With PBE+rVV10L, we obtain for brucite MgH₂O₂ (+0.5% strain applied along the [112̄0] axis) a cell volume per atom of 8.1 Å^3/atom. Experimentally, unstrained MgH2O2 (P-3m1) has a volume of 8.20 Å³/atom (diffraction). With r2SCAN+SOC, we obtain for TiTaC in P3m1 a cell volume per atom of 13.4 Å^3/atom. Calculations on La₃Sr in Pm3̄m, no. 221 with PET-OMAD-S (machine-learned potential) yield a cell volume per atom of 37.4 Å^3/atom. With r²SCAN, we obtain for hexagonal titanium diboride (at 3 GPa) a cell volume per atom of 8.4 Å^3/atom. As measured, TiB2 (P6/mmm) at ambient pressure has a volume of 8.59 Å³/atom (diffraction).